crystal	symmetry	system	functional	remark	result	experiment
rutile-type RuO2	-	+1% uniaxial deformation along [100]	GFN1-xTB (tight binding)	-	volume 10.6 Å³/atom	unstrained RuO2 (P42/mnm): volume 10.45 Å³/atom (diffraction)
HgCd3Se2Te2	Amm2	-	PET-MAD-S 1.6 (machine-learned potential)	-	formation energy -0.55 eV/atom	-
ZnCuP2O7	P1	-	DFT-PBEsol	-	electron effective mass 2.11 m_e	-
hexagonal La2O3	P-3m1	+1.2% shear strain between [0001] and [11-20]	WC	-	calculated smallest direct gap 3.865 eV	La2O3 (C-form, Ia-3): optical gap 5.6 eV (film, onset of strong absorption, UV absorption edge)
B4P2AsSb	Pmm2	at 5 GPa	DFT-HSE06	-	calculated band gap 1.30 eV	-
MgVO3 (magnesium vanadium oxide)	Cmcm	-2% uniaxial deformation along [001]	PET-OMat-S+D3(BJ) (machine-learned potential)	-	lowest optical phonon at the zone centre (negative if imaginary) 83.18 cm⁻¹	-
intermetallic InBi	P4/nmm	strained +2.25% in shear between [100] and [001]	DFT-r2SCAN	doubtful: it relaxed to a cell whose proportions differ from the given one's by over 8%	density of states within about 0.2 eV of the Fermi level 0.244 states/eV per atom; mean Fermi velocity 6.409 10⁵ m/s; energy relative to the unstrained cell 1.053 meV/atom; shear stress 0.452 GPa	-
Sn5CdS6	C2/m	-	DFT-HSE06	-	volume 24.3 Å³/atom	-
intermetallic PdPt2Bi2	R-3m	-2% (0001) biaxial strain	r2SCAN+SOC	-	calculated band gap 0.00 eV	-
BaSr	P-6m2	-	GAM	-	resistivity times mean free path, ρλ (in the basal plane) 47.25 10⁻¹⁶ Ω m²; resistivity times mean free path, ρλ (along c) 24.52 10⁻¹⁶ Ω m²	-
ReCrB2 (rhenium chromium boride)	Amm2	-	DFT-PBEsol	-	calculated band gap 0.00 eV	-
AlGaSe5 (aluminum gallium selenide)	I-4	pressure: 1 GPa	DFT-PBEsol	-	volume 22.9 Å³/atom	-